We ran GAM on B6PAs3Sb2 (P3m1, No. 156) and found that its volume is 14.7 Å³ per atom.
We ran DFT (PBEsol) on BaYAgSe3 (Cmcm, No. 63) (-1% biaxial strain in the (001) plane) and found that its volume is 25.6 Å³ per atom. In the lab, unstrained BaYAgSe3 (Cmcm) shows a volume of 26.36 Å³/atom (diffraction).
When CuAgAl2S2Te2 (P1, No. 1) (P1 order with 67% unlike pairs) is calculated with HSE06 hybrid DFT, the volume is 24.2 Å³ per atom.
When HfTaMn2 (I41/amd, No. 141) is calculated with PET-OMat-S (machine-learned potential), the volume is 15.0 Å³ per atom.
When MgSbAlTe4 (I-4, No. 82) is calculated with rVV10, the volume is 35.7 Å³ per atom.
We ran DFT (PBEsol) on K2ScRuO6 (Fm-3m, No. 225) and found that its volume is 12.4 Å³ per atom.
When Hf3SiO (Cmcm, No. 63) is calculated with r2SCAN meta-GGA, the volume is 15.7 Å³ per atom.
When Ag2ZnSiSTe3 (Cm, No. 8) is calculated with DFT (PBEsol), the volume is 26.6 Å³ per atom.
When V3GeN (Cmcm) (+3.6% biaxial strain in the (001) plane) is calculated with DFT (PBEsol), the volume is 12.0 Å³ per atom.
When Sr2Pd3CuBi4 (P-4m2, No. 115) (-1.6% uniaxial strain along [100]) is calculated with HISS, the volume is 25.1 Å³ per atom.
When Y4Hf3Zr3O18 (Cm) is calculated with SevenNet-0 (machine-learned potential), the volume is 14.5 Å³ per atom.
We ran PET-OMat-S (machine-learned potential) on Rh2RuAl4 (R3m, No. 160) and found that its volume is 14.7 Å³ per atom.